DFT results

At the GGA-PBEsol level, the Fe-Co-Ni compound Fe3Co2Ni (Cmmm) shows a near-Fermi-level density of states (DOS, window half-width ≈ 0.2 eV) of 0.937 states/eV per atom, a spin polarization around the Fermi energy of -69.87 % and a maximum local spin moment of 2.657 μB.
According to GGA-PBE, V (Im-3m) (at 7.5 GPa) has a near-Fermi-level density of states (DOS, window half-width ≈ 0.2 eV) of 1.714 states/eV per atom and an average vF of 4.084 10⁵ m/s.
At the LDA level, CoPd3 (P4/mmm) (at 8 GPa) shows a magnetic moment per atom of 0.69 μ_B/atom. In the lab, CoPd3 (alloy, Fm-3m) at ambient pressure shows a saturation moment per atom of 0.85 μB (magnetic induction).
At the MACE-MPA-0 (machine-learned potential) level, the Pt-Ni-Au compound PtNiAu2 (P2/m) shows a bulk modulus K of 172 GPa.
According to GGA-PBE, ordered Ge0.5Sn0.5N (R-3m) (at 2.5 GPa) has a cell volume per atom of 12.9 A^3/atom.
At the LAK level, magnesium peroxide (I41/amd) (remark: doubtful: it includes the strain energy of another functional's geometry) shows a relative energy vs. the R-3m polymorph of 947.4 meV/atom.
According to r²SCAN+SOC, the Cu-Ir-Pt compound Cu6Ir3Pt (P-6m2) (at 4 GPa) has a near-Fermi-level density of states (DOS, window half-width ≈ 0.2 eV) of 0.821 states/eV per atom.
According to AM05, ordered K0.5Li0.5TaO3 (R32) has a computed smallest direct gap of 2.555 eV.